Calculated properties

With HSE06, we obtain for a tin-for-germanium substitution in FeSi-type RuGe (1 in 16) a theoretical largest gap near EF of 0.531 eV and a theoretical ε(lowest unoccupied) − ε(highest occupied) of 0.531 eV. In the lab, undoped RuGe (B20 cubic, P213) shows a band gap of 0.15 eV (ceramic, electrical resistivity). Calculations on RbCuC2 [P42/mmc] with B3PW91 yield a theoretical largest gap near EF of 3.487 eV and a theoretical ε(lowest unoccupied) − ε(highest occupied) of 3.487 eV. With HSE06, we obtain for a neutral S-on-Sn antisite in TiSnS4 [P2221] (24-atom cell) a theoretical largest gap near EF of 1.522 eV and a theoretical ε(lowest unoccupied) − ε(highest occupied) of 1.522 eV. With TASK, we obtain for a sulfur-for-antimony substitution in Al6P5Sb [C2, no. 5] (1 in 4) a theoretical largest gap near EF of 1.711 eV and a theoretical ε(lowest unoccupied) − ε(highest occupied) of 0.000 eV. Calculations on a palladium-for-silver substitution in Hg7Ag2P8Br6 [C2/m, no. 12] (1 in 4) with HSE06 yield a theoretical largest gap near EF of 0.884 eV and a theoretical ε(lowest unoccupied) − ε(highest occupied) of 0.000 eV. With DD-r2SCANH, we obtain for an oxygen-for-fluorine substitution (next to 1 Ga) in weberite-type GaAg2MgF7 (1 in 28) (remark: doubtful) a theoretical largest gap near EF of 4.532 eV. Calculations on a neutral oxygen vacancy (site 1 of 2) in LuH2O2Cl [P21/m, no. 11] (24-atom cell) with DD-PBE0 yield a theoretical largest gap near EF of 7.232 eV and a theoretical ε(lowest unoccupied) − ε(highest occupied) of 7.232 eV. Calculations on As substituting for P in Cd3PI3 [Pm] (1 in 4) with DD-PBE0 yield a theoretical largest gap near EF of 2.397 eV and a theoretical ε(lowest unoccupied) − ε(highest occupied) of 2.397 eV. Calculations on an iron-for-tin substitution in SnZn2SiN4 [I-4, no. 82] (1 in 5) with HSE06 yield a theoretical largest gap near EF of 2.241 eV, a theoretical ε(lowest unoccupied) − ε(highest occupied) of 0.000 eV, a net μ_spin per cell of 4 μB and a largest on-site spin moment of 3.649 μB. With B3LYP, we obtain for Te substituting for I in CuI [P-3m1] (1 in 18) (remark: doubtful: the k-mesh, or the interpolation on it, may be too coarse) a theoretical largest gap near EF of 2.118 eV. When undoped CuI (F-43m) is measured, the band gap is 3.0 eV (approximate). With HSE06, we obtain for As substituting for In in CuAu-ordered CuInS2 [P-4m2] (1 in 8) a theoretical largest gap near EF of 1.396 eV and a theoretical ε(lowest unoccupied) − ε(highest occupied) of 1.396 eV. When undoped CuInS2 (chalcopyrite) is measured, the band gap is 1.5 eV (direct, rounded value). With HISS, we obtain for a chromium-for-tungsten substitution (next to 6 Te) in Mo2W2STe7 [P3m1, no. 156] (1 in 6) a theoretical largest gap near EF of 0.540 eV and a theoretical ε(lowest unoccupied) − ε(highest occupied) of 0.540 eV. Calculations on Al4Ga4As7Sb [Cm, no. 8] with r2SCAN yield a theoretical largest gap near EF of 0.995 eV and a theoretical ε(lowest unoccupied) − ε(highest occupied) of 0.995 eV. Calculations on Cd3Zn2S3Te2 [Cm] with HSE06 yield a theoretical largest gap near EF of 0.790 eV and a theoretical ε(lowest unoccupied) − ε(highest occupied) of 0.790 eV. Calculations on α-quartz GeO2 with r2SCAN+rVV10 yield a theoretical largest gap near EF of 4.191 eV and a theoretical ε(lowest unoccupied) − ε(highest occupied) of 4.191 eV. As measured, it has a band gap of 6.6 eV (hexagonal, quartz type). Calculations on a neutral tellurium vacancy (site 2 of 5) in Zn3HgCdTe5 [Cm, no. 8] (30-atom cell) with r2SCAN (remark: doubtful: the cell, or its vacuum, may be too small for this result) yield a theoretical largest gap near EF of 0.515 eV and a theoretical ε(lowest unoccupied) − ε(highest occupied) of 0.515 eV. With HSE06, we obtain for an aluminum-for-germanium substitution in SnCa2GeSe4 [P2/m, no. 10] (1 in 4) a theoretical largest gap near EF of 1.019 eV and a theoretical ε(lowest unoccupied) − ε(highest occupied) of 0.000 eV. With LDA, we obtain for a lithium-for-mercury substitution in HgMgSe2 [P21/m, no. 11] (25% Li) a theoretical largest gap near EF of 0.208 eV and a theoretical ε(lowest unoccupied) − ε(highest occupied) of 0.000 eV. With TPSSh, we obtain for a bismuth-for-tin substitution (site 1 of 2) in Sn3Ba4O10 [I4/mmm, no. 139] (1 in 6) (remark: doubtful) a theoretical largest gap near EF of 0.638 eV, a net μ_spin per cell of 0.500 μB and a largest on-site spin moment of 0.120 μB. Calculations on a sulfur-for-tellurium substitution in HfRb4Te4 [I-42m, no. 121] (1 in 16) with LDA yield a theoretical largest gap near EF of 2.209 eV and a theoretical ε(lowest unoccupied) − ε(highest occupied) of 2.209 eV. With r2SCAN, we obtain for a chlorine-for-selenium substitution (site 1 of 4) in Cd3MgSe4 [P3m1, no. 156] (1 in 16) a theoretical largest gap near EF of 1.282 eV and a theoretical ε(lowest unoccupied) − ε(highest occupied) of 0.000 eV. Calculations on a sheet of In2Ga4Te5Se with HSE06 yield a theoretical largest gap near EF of 2.173 eV and a theoretical ε(lowest unoccupied) − ε(highest occupied) of 2.173 eV. Calculations on Si substituting for Ga (site 1 of 3) in In3Ga3P5As [Pm] (1 in 6) with HSE06 yield a theoretical largest gap near EF of 0.766 eV and a theoretical ε(lowest unoccupied) − ε(highest occupied) of 0.000 eV. Calculations on In3AgAs2Te2 [P-4m2, no. 115] with B1WC yield a theoretical largest gap near EF of 0.418 eV and a theoretical ε(lowest unoccupied) − ε(highest occupied) of 0.418 eV.